DFT results

HSE06 run on lanthanum stannate (space group Fd-3m), Ge_O (next to 2 Sn), 1 out of 28 finished: theoretical maximum bandgap in the neighbourhood of the Fermi energy = 1.666 eV, theoretical energy gap between occupied and unoccupied states = 1.535 eV [observed: undoped La2Sn2O7 (cubic, Fd-3m): optical gap = 3.93 eV (hydrothermal powder, 13 nm crystallites, from absorption edge, UV-vis diffuse reflectance)]
HSE06 run on chalcopyrite zinc silicon phosphide (space group I-42d), Ti_Si, 1 out of 10 finished: theoretical maximum bandgap in the neighbourhood of the Fermi energy = 1.845 eV, theoretical energy gap between occupied and unoccupied states = 1.845 eV [observed: undoped ZnSiP2 (I-42d): band gap = 2.08 eV (300 K, pseudodirect, reflectance spectra)]
HSE06 run on Al2Na2SSe3 (space group C2) finished: theoretical maximum bandgap in the neighbourhood of the Fermi energy = 3.915 eV, theoretical energy gap between occupied and unoccupied states = 3.915 eV
r2SCAN run on CsGaS3 (space group P21/c), Ge_Ga, 1 out of 8 finished: theoretical maximum bandgap in the neighbourhood of the Fermi energy = 1.287 eV, theoretical energy gap between occupied and unoccupied states = 0.659 eV [observed: CsGaS3 (P21/c): optical gap = 2.78 eV (at an unstated temperature, by diffuse reflectance spectroscopy, on a powder)]
HSE12s run on tritin tetroxide (space group P21/c), Ga_Sn (3-fold site), 1 out of 12 finished: theoretical maximum bandgap in the neighbourhood of the Fermi energy = 1.081 eV, theoretical energy gap between occupied and unoccupied states = 1.081 eV, total spin moment ms of the cell = 1 μ_B [observed: Sn3O4 (P21/c): band gap = 2.61 eV (nanostructure, diffuse reflectance)]
LDA run on rutile tin dioxide finished: theoretical maximum bandgap in the neighbourhood of the Fermi energy = 0.949 eV, theoretical energy gap between occupied and unoccupied states = 0.949 eV [observed: band gap = 3.5 eV (n-type electrode)]
HSE06 run on cubic titanium disulfide finished: theoretical maximum bandgap in the neighbourhood of the Fermi energy = 0.260 eV, theoretical energy gap between occupied and unoccupied states = 0.260 eV [observed: TiS2 (CdI2 type, P-3m1): band gap = 0.3 eV (single crystal)]
HISS run on I12NiSc7 (space group R-3), I_Sc^× (6-fold site), 40-site supercell finished: theoretical maximum bandgap in the neighbourhood of the Fermi energy = 0.985 eV, theoretical energy gap between occupied and unoccupied states = 0.985 eV, total spin moment ms of the cell = 2 μ_B, maximum site-projected spin moment = 0.200 μ_B